According to DFT (PBEsol), a neutral C self-interstitial in rhombohedral graphite (carbon) in R$\bar{3}$m (32-atom cell, chemical potentials of the pure elements) (remark: doubtful: it includes the strain energy of another functional's geometry) has an energy of formation of 6.22 eV.
According to PBE+D3(BJ), KBiF6 in P42/mcm has a calculated widest DOS gap near the Fermi level E$_{F}$ of 5.118 eV and a calculated occupied-unoccupied gap of 3.033 eV.
According to DFT (PBE), the (11-20) surface of BeGeAs2 in P3m1 (3.8 Å film) has an electron affinity of 4.12 eV.
At the DFT (PBE) level, a neutral Cu interstitial in SiO$_{2}$ (silicon(IV) oxide) in Pna2$_{1}$ (supercell of 24 atoms) shows a total spin magnetic moment of the cell of 1 Bohr magnetons and a largest atomic spin magnetic moment of 0.198 Bohr magnetons.
According to DFT (PBEsol), a neutral Si-on-Mn antisite in CaMnSi in P4/nmm (24-atom cell, from the pure elements) (remark: doubtful: it includes the strain energy of another functional's geometry) has an energy of formation of 0.13 eV.
At the HSE06 hybrid DFT level, a neutral W-on-Se antisite defect in 2H-tungsten(IV) selenide (supercell of 24 atoms) shows a calculated widest DOS gap near the Fermi level E$_{F}$ of 0.647 eV and a calculated occupied-unoccupied gap of 0.000 eV. As measured, undoped WSe2 (2H, P63/mmc) has a band gap of 1.3 eV (time-resolved ARPES).
According to DFT (PBE), the (11-20) surface of AgAl in R-3m (10.2 Å film) (remark: doubtful: it includes the strain energy of another functional's geometry) has a surface formation energy of 0.80 J m⁻².
At the DFT (PBE) level, Ti$_{7}$CN$_{6}$ in R$\bar{3}$m shows a density of electronic states g(E) within roughly 0.4 eV on either side of the Fermi level of 0.379 states/eV per atom.
According to DFT (PBE), a Ti-for-Sc substitution in Sc$_{2}$O$_{2}$S (scandium oxysulphide) in P6$_{3}$/mmc (with 25% titanium) has a calculated widest DOS gap near the Fermi level E$_{F}$ of 1.300 eV and a calculated occupied-unoccupied gap of 0.000 eV.
According to DFT (PBEsol), the (0001) face of corundum-type diindium trioxide (9.7 Å slab) has a ⟨d$_{NN}$⟩ of 2.083 Å, a separation of the film's two opposite outermost atomic planes of 7.377 Å and a minimum atomic pair distance r$_{min}$ of 1.994 Å.
According to DFT (PBE), the (100) face of Ga$_{3}$As$_{2}$Sb in I$\bar{4}$m2 (8.4 Å slab) has a ⟨d$_{NN}$⟩ of 2.519 Å, a separation of the film's two opposite outermost atomic planes of 6.909 Å and a minimum atomic pair distance r$_{min}$ of 2.467 Å.
At the HSE06@PBE level, the (110) face of SnSiGe$_{2}$ in I$\bar{4}$2d (10.3 Å thick hydrogen-passivated film) shows an ionisation energy of 4.78 eV.